| formula | space group | system | observed | method | remark | calculated band gap [eV] |
|---|---|---|---|---|---|---|
| Na₂GeS₃ | Cmc2₁ | lattice parameters set to Ag₂GeS₃ values | - | PBE0@PBE | - | 4.03 |
| PbMgSSe | Pmm2 | - | - | HSE06@PBE | - | 0.66 |
| Mg₃As₂ | Pn3̄m | lattice parameters set to Mg₃P₂ values | unstrained Mg3As2 (cubic, Ia-3): band gap = 2.6 eV | PBE+D3 | - | 0.84 |
| β-GaN | - | - | band gap = 3.23 eV (zincblende, 298 K) | revPBE | - | 1.58 |
| Si₆GeC₅ | P31m | +1% biaxial strain parallel to (0001) | - | HSE06@PBE | - | 2.24 |
| Ag2InGaS4 | I-4 | at 1 GPa | - | DFT (PBE) | - | 0.64 |
| Ba₂SnTiO₆ | Amm2 | uniaxial strain ε = +3% along [010] | - | WC | - | 2.01 |
| Mn₃Ir | P6₃/mmc | +1.8% shear deformation between [11̄00] and [0001] | unstrained Mn3Ir (L12 (AuCu3 type), Pm-3m): band gap = 0 eV (metallic, no gap) | DFT (PBE) | - | 0.00 |
| LaYAl₂O₆ | R32 | +1.5% biaxial strain parallel to (101̄0), zero out-of-plane strain | - | DFT (r2SCAN) | doubtful: the cells may differ in a second way, such as a distortion that only some of them made, so their differences needn't come from the stated change | 4.72 |
| Cs4SeS4 | P-43m | +4.5% biaxial strain in the (111) plane, other dimensions held | - | DFT (PBEsol) | - | 1.49 |
| AlIn3P4 | P-43m | - | AlIn3P4 (alloy, P63mc): band gap = 2.05 eV (nanostructure, 300 K, cathodoluminescence) | GW (G₀W₀@PBE) | - | 1.85 |
| ordered In₀.₇₅Ga₀.₁₂₅Al₀.₁₂₅N | P3m1 | - | - | PBE+D4 | - | 0.39 |